First-principles data

We ran PET-OMat-S (machine-learned potential) on tetragonal Mg3BN3 in #123 (uniaxial [001] strain of -2.4%) and found that its volume is 10.8 Å³/atom. Experimentally, unstrained Mg3BN3 (P63/mmc) has a volume of 12.46 Å³/atom (diffraction).

We ran PBEsol on YSc2In3S6 in C2/m and found that its volume is 22.5 Å³/atom.

When Sr2LuFeO6 in Fm-3m is calculated with r2SCAN (remark: not the ground state), the volume is 12.6 Å³/atom.

When hexagonal intermetallic NiAl in #191 is calculated with r2SCAN-L, the volume is 13.8 Å³/atom. As measured, NiAl (Pm-3m) has a volume of 11.96 Å³/atom (diffraction).